cubic double perovskite strontium aluminum niobate by hybrid DFT (HSE06) => mean atomic volume 12 Å^3/atom
delafossite silver aluminium oxide (R-3m, No. 166), uniaxial strain ∥ [1-100]: -0.8% by DFT (PBEsol) => E_strained − E_unstrained 0.613 meV/atom, axial stress under uniaxial loading (tensile positive) -2.196 GPa
36H-SiC (P3m1), -2.25% biaxial strain in the (0001) plane, other dimensions held by CHGNet 0.3.0 (machine-learned potential) => E_strained − E_unstrained 16.47 meV/atom, direction-averaged in-plane stress σip (positive for tension) -11.53 GPa
Zr2ScRu3 (Immm, No. 71) by vdW-DF (remark: doubtful: it includes the strain energy of another functional's geometry) => ΔHf -0.5 eV/atom
Co3CuInSb (P3m1, No. 156) by DFT (PBEsol) => mean atomic volume 13 Å^3/atom
HfMn4Zn (F-43m, No. 216) by PET-OMat-S (machine-learned potential) => polycrystalline longitudinal sound velocity 4.627 km/s, transverse wave speed cT in a polycrystalline solid 2.193 km/s, Debye temperature from elastic constants 311.4 K
dimercury difluoride (I4/mmm, No. 139), pressure: 1.5 GPa by evGW0@PBEsol => calculated smallest direct gap 4.062 eV
PtNiPb2O6 (R3, No. 146) by DFT (PBEsol) => mean density of states in a window of roughly ±0.2 eV centred on EF 0.542 states/eV per atom, spin polarization near the Fermi level -18.65 %, largest local magnetic moment (spin contribution) 1.144 μ_B
SrSbAsO6 (P-31m, No. 162) by DFT-LDA => calculated smallest direct gap 2.825 eV
BaGa2Se2Te2 (Cccm, No. 66) by HISS => calculated smallest direct gap 2.246 eV, mh* (harmonic average over directions) 0.621 m0, arithmetic mean of the Voigt and Reuss shear moduli 15.53 GPa, Young's modulus E in the Hill approximation 39.04 GPa, Poisson's ratio (Hill) 0.257, polycrystalline longitudinal sound velocity 3.078 km/s
titanium(IV) oxide (P6_3/mmc, No. 194) by rigid-ion Morse (force field) => mean atomic volume 23 Å^3/atom [expt.: TiO2 (P42/mnm): volume 10.41 Å³/atom (diffraction)]
C5H4F2OS2 (C2/c, No. 15) by rVV10 => arithmetic mean of the Voigt and Reuss shear moduli 4.90 GPa, Young's modulus E in the Hill approximation 12.68 GPa, Poisson's ratio (Hill) 0.295
B4NP2Sb (Pm, No. 6) by DFT (r2SCAN) => ρ_calc 4.267 g/cm3, average nearest-neighbor distance ⟨dNN⟩ 1.840 Å, unit-cell parameter a 5.557 Å, cell parameter along the b axis 3.201 Å, c 5.602 Å, ∠(a, c) of the conventional cell 109.8 °
InAl2NAs2 (P3m1, No. 156) by DFT-LDA => mean density of states in a window of roughly ±0.4 eV centred on EF 0.130 states/eV per atom
In4GaP4Bi (R3m), -3% biaxial strain in the (0001) plane by hybrid DFT (HSE06) => mean density of states in a window of roughly ±0.2 eV centred on EF 0.149 states/eV per atom
LaCoSn6 (P4/mmm, No. 123) by r²SCAN+rVV10 => mean density of states in a window of roughly ±0.2 eV centred on EF 0.884 states/eV per atom